Computed values

Compound & Symmetry & Case & Theory & V/N [Å³ per atom] & expt. \\
\hline
δ-MoN & P63mc & - & DFT-PBE & 10.1 & volume 10.01 Å³/atom (diffraction) \\
Cd3SSeTe & P3m1 & - & DFT-PBEsol & 28.9 & - \\
baddeleyite (zirconia) & - & - & PET-MAD-S 1.6 (machine-learned potential) & 11.8 & volume 11.88 Å³/atom (diffraction) \\
Ag2InN2I & I-4m2 & +1.5% biaxial strain in the (001) plane & SevenNet-0 (machine-learned potential) & 18.4 & - \\
rocksalt indium antimonide & No. 225 & under uniaxial strain of -1% in the [111] direction & DFT-r2SCAN & 28.2 & unstrained InSb (F-43m): volume 33.85 Å³/atom (diffraction) \\
hexagonal Pd$_8$Ta$_3$Si & No. 187 & - & DFT-r2SCAN & 15.5 & - \\
rhombohedral LaErPAs & No. 160 & under uniaxial strain of +0.5% in the [0001] direction & DFT-PBE & 26.2 & - \\
Cs2InGaSe4 & I-42m & - & DFT-PBEsol & 31.3 & - \\
trigonal Si$_6$Ge$_5$Sn & No. 156 & under uniaxial strain of -2% in the [0001] direction & DFT-PBEsol & 22.0 & - \\
CoFe & P-3m1 & - & EAM (force field) & 11.3 & CoFe (Pm-3m): volume 11.66 Å³/atom (diffraction) \\
orthorhombic ordered Si$_{0.5}$Ge$_{0.125}$Sn$_{0.375}$ & No. 35 & - & PET-OMAD-S (machine-learned potential) & 25.3 & - \\
InAuSb2 & P-4m2 & - & SevenNet-l3i5 (machine-learned potential) & 33.6 & - \\